Calculated properties

tetragonal HfTiZr₂O₈ (I4̄2m) by HSE06 => theoretical smallest direct gap 5.176 eV
rhombohedral Zr₃Si₃N₈ (R3), under biaxial strain of -1.5% in the (0001) plane by TPSS => average electron effective mass 1.17 mₑ
Pb3ZnO4 (P4/mmm) by r2SCAN+rVV10 => lowest zone-center optical phonon frequency (negative if imaginary) -324.3 cm^-1
orthorhombic TaNbP₂ (Imm2), under uniaxial strain of +3% in the [010] direction by WC => E_strained − E_unstrained 10.62 meV per atom, σ_uniaxial (tensile > 0) 7.072 GPa
wurtzite GaP, under biaxial strain of +1.6% in the (101̄0) plane by SevenNet-0 (machine-learned potential) => cell volume per atom 21.2 Å^3/atom [measured: unstrained GaP (F-43m): volume 20.24 Å³/atom (diffraction)]
hexagonal ErZn₅ (P6/mmm) by PBEsol (remark: doubtful) => density of states within about 0.2 eV of the Fermi energy 2.959 states/eV per atom
corundum-type In₂O₃ (R3̄c) by r2SCAN => density ρ 7.188 g/cm^3, average nearest-neighbor distance ⟨dNN⟩ 2.134 Å, a-axis lattice constant 5.519 Å, lattice parameter c 14.59 Å, shortest distance between indium and a neighbouring atom 2.134 Å [measured: density 7.31 g/cm³ (rhombohedral), a = 5.478, c = 14.51 Å (rhombohedral)]
rhombohedral HfNbCN (R3m), under uniaxial strain of -1% in the [0001] direction by PBE => a-axis lattice constant 3.202 Å, lattice parameter c 15.59 Å, density ρ 10.71 g/cm^3, average nearest-neighbor distance ⟨dNN⟩ 2.244 Å, min. N–1NN distance 2.276 Å, first-shell N bond distance (max.) 2.283 Å
SnSe2, sheet, +2.4% biaxial strain in its plane by revPBE => electron affinity 5.27 eV
trigonal Si₂GeSn (P3m1) by GFN1-xTB (tight binding) => cell volume per atom 24.8 Å^3/atom
monoclinic YTaO₄ (P2₁), under biaxial strain of +2.4% in the (001) plane by GLLB-SC => hole eff. mass (directional harmonic avg.) 3.355 mₑ
monoclinic As₂Te₃ (C2/m) by PBE+D4 => cell volume per atom 28.1 Å^3/atom [measured: volume 28.25 Å³/atom (diffraction)]
α-Ti (P63/mmc), +2.4% biaxial strain in the (0001) plane, other dimensions held by PBE (remark: without LO-TO splitting) => top zone-centre optical mode 170 cm^-1
Ba2NbTiO6 (P4/mmm) by PBE => formation energy -3.02 eV per atom
tetragonal CuAgCl₂ (P4/mmm) by PET-MAD-S 1.6 (machine-learned potential) => B0 53 GPa
YInF6 (P4/mmm), -0.75% biaxial strain in the (110) plane by r2SCAN => E_strained − E_unstrained 0.917 meV per atom, average in-plane stress (tensile positive) -1.033 GPa
trigonal VTaWC₃ (P3m1) by SevenNet-l3i5 (machine-learned potential) => G_Hill 114.1 GPa, Young's modulus (Voigt–Reuss–Hill average) 303.9 GPa, C11 450.1 GPa, C12 219.9 GPa, C13 242.4 GPa, C33 395.4 GPa
orthorhombic Ga₅PSb₄ (Imm2) by PBE => formation energy -0.18 eV per atom
TiRh (R-3m) by revPBE => cell volume per atom 15.7 Å^3/atom [measured: TiRh (P4/mmm): volume 14.60 Å³/atom (diffraction)]
orthorhombic Pb₂BiTaO₆ (Amm2), -2.25% (001) biaxial strain, out-of-plane dimension fixed by PBEsol (remark: doubtful) => hole eff. mass (directional harmonic avg.) 0.592 mₑ
Co3Ni4Fe (P2/m) by optB88-vdW => total magnetic moment per atom 1.22 μB/atom
cubic Sn₄Ge₃C (P4̄3m) by PBEsol => a-axis lattice constant 5.838 Å, density ρ 5.880 g/cm^3, average nearest-neighbor distance ⟨dNN⟩ 2.411 Å, min. Sn–1NN distance 2.285 Å, first-shell Sn bond distance (max.) 2.285 Å
tetragonal Mn₂FeCoNi₁₂ (I4/mmm) by PBE (remark: doubtful: it includes the strain energy of another functional's geometry) => formation energy -0.07 eV per atom
cubic ZrO2 (Fm-3m) by LDA => formation energy -4.01 eV per atom [measured: ZrO2 (phase not stated): formation enthalpy -1097 kJ/mol (298 K)]